Simulation summary

compound	space group	system	theory	remark	highest zone-center phonon frequency [cm-1]	experiment
CdSn4S2Te3	I4mm	-	PET-MAD-S 1.6 (machine-learned potential)	without LO-TO splitting	215	-
gray antimony (Sb)	-	(0001) biaxial strain, ε = +0.75%	GGA-PBEsol	without LO-TO splitting	135	Sb (R-3m): highest zone-centre phonon 150 cm⁻¹ (at room temperature, by Raman spectroscopy, on crystalline antimony of 99.999% purity)
MoS2	-	atomically thin sheet	GGA-PBEsol	without LO-TO splitting	475	-
alpha-NaFeO2-type SrHfN2	R-3m	-	DFT-LDA	without LO-TO splitting	618	-
MnP-type IrSi	Pnma	+6.75% shear strain between [100] and [010]	GGA-PBE	without LO-TO splitting	424	-
BaAl2PbO6	I-42m	-	MACE-MPA-0+D3(BJ) (machine-learned potential)	without LO-TO splitting	626	-
MoTe2	-	sheet, -0.5% biaxial strain in its plane	Stillinger-Weber (force field)	without LO-TO splitting	331	-
Sr2PbSnO6	C2/m	-	SevenNet-0+D3(BJ) (machine-learned potential)	without LO-TO splitting	658	-
GeSi9	R3m	-	GFN1-xTB (tight binding)	without LO-TO splitting	443	-
zinc-blende InSb	F-43m	(001) biaxial strain, ε = +3%	DFT-LDA	without LO-TO splitting	173	unstrained InSb (zincblende, F-43m): highest zone-centre phonon 179.6 cm⁻¹ (300 K, polarized micro-Raman)
Ba2As2O5	P2_1/c	-	SevenNet-l3i5 (machine-learned potential)	without LO-TO splitting	731	-
2H-WSe2	P6_3/mmc	(0001) biaxial strain, ε = -2.25%	PBE+D3(BJ)	without LO-TO splitting	311	unstrained WSe2 (P63/mmc): highest zone-centre phonon 310 cm⁻¹ (resonant Raman scattering)
W2MoS6	P3m1	(0001) biaxial strain, ε∥ = +3%, ε⊥ = 0	PET-MAD-S 1.6+D3(BJ) (machine-learned potential)	without LO-TO splitting	426	-
Cu5FBr4	I4/mmm	-	GFN1-xTB (tight binding)	without LO-TO splitting	195	-
Ta2WC3	I4/mmm	-	PET-OMat-S (machine-learned potential)	without LO-TO splitting	658	-
CoNiCu2	P4mm	-	GGA-PBEsol	without LO-TO splitting	291	-
cubic perovskite PbMoO3	Pm-3m	at 2 GPa	PET-OMAD-S (machine-learned potential)	without LO-TO splitting	578	-
LiPt2In3	R3m	-	PET-OMat-S (machine-learned potential)	without LO-TO splitting	258	-
PbNbO3	Pm-3m	-	MACE-MPA-0 (machine-learned potential)	without LO-TO splitting	409	-
SnHfSi2O8	Pmmm	-	GGA-PBE	without LO-TO splitting	899	-
Pb3Ti2SnO9	Cm	-	MACE-MPA-0 (machine-learned potential)	without LO-TO splitting	757	-
Bi3SbSe3Te3	R3m	-	PET-MAD-S 1.6+D3(BJ) (machine-learned potential)	without LO-TO splitting	183	-
InAl2As3	I-4m2	-	GGA-PBEsol	without LO-TO splitting	367	-
Au9Ag2CuIn3	P3m1	-	MACE-MPA-0 (machine-learned potential)	without LO-TO splitting	172	-